Simulation summary

At the PBEsol level, monoclinic ordered Mg0.5Zn0.5GeO3 (space group C2/c) shows a mean atomic volume of 11 Å^3/atom.
At the PBE level, monoclinic ordered Ge0.25Si0.75 (space group C2) shows a mean atomic volume of 19 Å^3/atom.
According to r2SCAN, monoclinic In6P2As3Sb (space group Cm) has a mean atomic volume of 29 Å^3/atom.
At the r2SCAN level, monoclinic TiTaNbAl9 (space group Cm) shows a mean atomic volume of 16 Å^3/atom.
According to MACE-MPA-0 (machine-learned potential), cubic ordered CdTe0.25Se0.75 (space group P-43m) has a mean atomic volume of 32 Å^3/atom.
At the PBE level, orthorhombic ordered Al0.25Ga0.75Sb0.75As0.25 (space group Amm2) shows a mean atomic volume of 29 Å^3/atom.
At the LDA level, epsilon-GaTe (space group P-6m2) shows a mean atomic volume of 29 Å^3/atom. Experiment gives GaTe (C2/m) a volume of 29.94 Å³/atom (diffraction).
According to MACE-MPA-0 (machine-learned potential), PdCo3Si8 (space group Cmmm) has a mean atomic volume of 14 Å^3/atom.
At the PBE level, trigonal ordered Sn0.5Ge0.5Sb (space group P-3m1) shows a mean atomic volume of 27 Å^3/atom.
At the PBE+D3(BJ) level, rhombohedral BiI3 shows a mean atomic volume of 42 Å^3/atom. In experiments on it, the volume is 42.23 Å³/atom (diffraction).
At the r2SCAN+D3(BJ) level, ferroelectric LiTaO3 (space group R3c) shows a mean atomic volume of 10 Å^3/atom. Experiment gives it a volume of 10.56 Å³/atom (diffraction).
According to r2SCAN, Al3Cu (space group Pm-3m) has a mean atomic volume of 15 Å^3/atom.
According to PET-OMat-S (machine-learned potential), trigonal Si2CGe (space group P3m1) has a mean atomic volume of 16 Å^3/atom.
At the PET-OMat-S+D3(BJ) (machine-learned potential) level, monoclinic MgZn2Si3N6 (space group Cm) shows a mean atomic volume of 11 Å^3/atom.
At the PET-OMAD-S+D3(BJ) (machine-learned potential) level, trigonal ordered MgSn0.25Si0.75N2 (space group P3m1) shows a mean atomic volume of 11 Å^3/atom.
At the PET-OMat-S (machine-learned potential) level, altaite (PbTe) shows a mean atomic volume of 35 Å^3/atom. Experimentally, it has a volume of 33.36 Å³/atom (120 K, diffraction).
According to PBE, Pb4TeS3 (space group Pm-3m) has a mean atomic volume of 29 Å^3/atom.
At the PBE level, cubic Ti3Ni (space group Pm-3m) shows a mean atomic volume of 15 Å^3/atom.
At the PBEsol level, rhombohedral ordered ZnHf0.75Zr0.25O3 (space group R3) shows a mean atomic volume of 11 Å^3/atom.
At the PBEsol level, rhombohedral ordered In0.8Ga0.2As (space group R3m) shows a mean atomic volume of 27 Å^3/atom.
According to PBE, tetragonal ZrS (space group P4/nmm) has a mean atomic volume of 18 Å^3/atom. Experiment gives ZrS (P4/nmm) a volume of 19.88 Å³/atom (diffraction).
At the PET-OMAD-S+D3(BJ) (machine-learned potential) level, cubic Ge3N4 (space group I-43d) shows a mean atomic volume of 11 Å^3/atom.
At the r2SCAN level, monoclinic Al2GeSiO7 (space group Cm) shows a mean atomic volume of 10 Å^3/atom.
According to LDA, CuAg2TaS2Te2 (space group Cmm2) has a mean atomic volume of 25 Å^3/atom.
According to PET-OMAD-S (machine-learned potential), SnGe (space group I-4m2) has a mean atomic volume of 29 Å^3/atom.
According to GFN1-xTB (tight binding), Ge3C (space group P-4m2) has a mean atomic volume of 18 Å^3/atom.
At the PET-OMat-S (machine-learned potential) level, K2MnTe2 (space group Ibam) shows a mean atomic volume of 38 Å^3/atom. In experiments on it, the volume is 36.25 Å³/atom (diffraction).
At the PET-MAD-S 1.6 (machine-learned potential) level, Si2SnGe (space group P31m) shows a mean atomic volume of 24 Å^3/atom.
According to revPBE+D3(BJ), rhombohedral InBAs2 (space group R3m) has a mean atomic volume of 20 Å^3/atom.
At the PET-MAD-S 1.6 (machine-learned potential) level, orthorhombic Mg2ZnIn (space group Imm2) shows a mean atomic volume of 21 Å^3/atom.
At the r2SCAN level, InP shows a mean atomic volume of 26 Å^3/atom. In the lab, InP (F-43m) shows a volume of 25.27 Å³/atom (diffraction).
At the PBE level, Cs2O (space group R-3m) shows a mean atomic volume of 39 Å^3/atom. In experiments on Cs2O (R-3m), the volume is 33.10 Å³/atom (diffraction).